| Compound | Space group | System | Theory | Volume [Å³/atom] | measured |
|---|---|---|---|---|---|
| Rb4AgI5 | Immm | - | r2SCAN | 45.2 | - |
| ordered Ta0.5Nb0.5C | P-6m2 | at 10 GPa | optB88-vdW | 10.9 | - |
| MgIn2SiN4 | I-42m | - | MACE-MPA-0+D3(BJ) (machine-learned potential) | 12.9 | - |
| Nb2Ta3Mo4 | P-3m1 | - | r2SCAN | 16.8 | - |
| NbSn2 | Fddd | - | PBEsol | 21.9 | volume = 22.19 Å³/atom (diffraction) |
| SrMoS4 | I41/amd | - | r2SCAN | 29.2 | - |
| Ni7Ge2Si2 | P3m1 | at 6 GPa | MACE-MPA-0 (machine-learned potential) | 11.7 | - |
| Ca2N2Br | C2/c | -1% isotropic strain within the (010) plane | PBEsol | 17.4 | - |
| Mn2C | P63/mmc | - | TM | 8.7 | - |
| CuAgHgSnTe4 | I-4 | - | SevenNet-0 (machine-learned potential) | 33.0 | - |
| Cu3Co2PtNi2 | Fmmm | - | PBEsol | 11.5 | - |
| Pb2Ge3C | P3m1 | - | PBEsol | 24.1 | - |